First-principles data

formula  space group  system  theory  remark  result  experimental value
Cs1 Mn2 P2  I4/mmm  -  DFT-LDA  -  N(E) within ~0.4 eV of EF 0.775 states/eV per atom; spin polarization near EF -54.59 %; largest on-site spin moment 1.642 Bohr magnetons  ordered moment 2.94 μB (for Mn, 3.5 K, neutron powder diffraction)
(001)-oriented Nb1 Zr1 surface  P21/m  22.6 Å film  GGA-PBE  -  N(E) within ~0.2 eV of EF 1.380 states/eV per atom  -
Ba1 Cd2 P2  P-3m1  neutral cadmium on the phosphorus site, 30-atom cell  r²SCAN  doubtful: the moment doesn't fit the electron count, so bands are partly filled on this k-mesh  net spin magnetic moment per cell 0.783 Bohr magnetons; largest on-site spin moment 0.079 Bohr magnetons  -
TiO2(B)  C2/m  -  WC  doubtful: it includes the strain energy of another functional's geometry  E_f -3.14 eV/atom  TiO2 (P42/mnm): formation enthalpy -943.9 kJ/mol (298 K, CODATA review of thermochemical data)
Mo3 P5 Ta1 W1  P3m1  neutral molybdenum on the phosphorus site (site 4 of 5), 30-atom cell, from the pure elements  GGA-PBEsol  doubtful: it includes the strain energy of another functional's geometry  defect formation energy 4.98 eV  -
W2Se3S  Cm  sheet, 1 layer  CHGNet 0.3.0+D3(BJ) (machine-learned potential)  -  cleaving energy 0.52 J/m2  -
(100)-oriented alpha-cadmium sulfate surface  -  13.0 Å film  HSE06@PBE  -  valence band maximum below the vacuum level 9.02 eV  -
(110)-oriented Nb2 Pt1 Ru1 surface  P4/mmm  8.1 Å film  DFT-LDA  -  work function φ 4.40 eV  -
Zn4SnSiO8  F-43m  -  PBEsol+D3(BJ)  -  me* 0.24 m₀  -
In3GaAlSb5  R3m  Hf substituting for In (site 2 of 3), 1 in 12  r²SCAN  doubtful: the moment doesn't fit the electron count, so bands are partly filled on this k-mesh  net spin magnetic moment per cell 0.778 Bohr magnetons; largest on-site spin moment 0.293 Bohr magnetons  -
C3 Ta2 Ti1  I4/mmm  -  GGA-PBEsol  -  N(E) within ~0.2 eV of EF 0.309 states/eV per atom  -
α-NaFeO2-type SrHfN2  R-3m  neutral Hf vacancy, 28-atom cell  GGA-PBEsol  -  mean outward relaxation of the nearest neighbours around the defect 0.292 Å; maximum host-atom displacement 0.303 Å  -
Cd2ZnTe3  I-4m2  (100) surface, 4.6 Å film  PBE+D3  -  valence band maximum below the vacuum level 5.36 eV  -
β-zirconium monosilicide  Cmcm  -  GGA-PBE  doubtful: the average over energy may be far from the value at the Fermi level itself, and can even change the other way  N(E) within ~0.4 eV of EF 0.324 states/eV per atom  -
Au2 Cu1 Sn3  P-3m1  antimony substituting for tin (site 1 of 3), 16.7% Sb  GGA-PBE  -  a 4.356 Å; c lattice constant 16.35 Å; ⟨d⟩ from the doped site to its 6 NNs 2.845 Å; atomic volume change ΔΩ/Ω0 0.534 %  -
Al1 As1 Ga2 Sb2  P3m1  -  SCAN  doubtful: it includes the strain energy of another functional's geometry  E_f -0.22 eV/atom  -
As1 Ga4 In2 P5  Pm  neutral phosphorus vacancy (site 5 of 5), 24-atom cell, from the pure elements  PET-OMat-S (machine-learned potential)  -  defect formation energy 2.28 eV  -
In2SeS  P63mc  sheet, 2 layers  HSE06@PBE  -  calculated minimum direct band gap 1.889 eV  -
ordered Ge0.5Si0.5O2  Pmn21  nitrogen substituting for oxygen (next to 1 Ge and 2 Si), 6.25% N  GGA-PBEsol  -  net spin magnetic moment per cell 1 Bohr magnetons; largest on-site spin moment 0.553 Bohr magnetons  -
ordered Mo0.5W0.5Te2  C2/m  nanosheet, 1 layer  rev-vdW-DF2  -  mean nearest-neighbour distance 2.730 Å; thickness t measured between outermost atomic centres 3.635 Å; a 3.532 Å; unit-cell parameter b 6.119 Å  -
ruthenium ditelluride  Pa-3  -  GGA-PBEsol  -  volume per atom 21.6 Å^3/atom  volume 21.75 Å³/atom (diffraction)
ordered KI0.5Br0.25Cl0.25  I4/mmm  -  GGA-PBEsol  -  transverse wave speed cT in a polycrystalline solid 1.611 km s⁻¹; elastic Debye temperature θD 165.8 K  -
Pt1 S2 Se2 Sn1  -  nanosheet  DFT-LDA  -  reciprocal of the direction-averaged inverse hole effective mass 0.378 m₀  -
(10-10)-oriented w-indium nitride surface  -  9.2 Å film  r²SCAN+rVV10  -  electron affinity χ 4.81 eV  InN (P63mc): electron affinity 5.8 eV